First-principles data

compound; symmetry; case; method; calculated electronic band gap [eV]; expt.
CoAl2O4; Fd-3m; on the lattice of CoNi2O4; LDA; 0.32; CoAl2O4 (Fd-3m): band gap = 3.9 eV (powder, nanostructure, diffuse reflectance)
ScGaO3; R32; -; HSEsol; 5.62; -
Zr2Mo2InTe8; Imm2; -0.5% (001) biaxial strain; PBEsol; 0.00; -
W2Ta3; Fmmm; -2% uniaxial strain along [100]; r2SCAN; 0.00; -
PZT 50/50; Imm2; [001]–[010] shear strain: +0.75%; HSE03; 3.58; -
AlBNAs; P-6m2; at 4.5 GPa; LDA; 0.00; -
CuGaSSe; I212121; -; HSE06; 1.49; CuGaSSe (I-42d): optical gap = 1.92 eV (absorption)
GaBP2; P-4m2; at 15 GPa; PBEsol; 0.00; -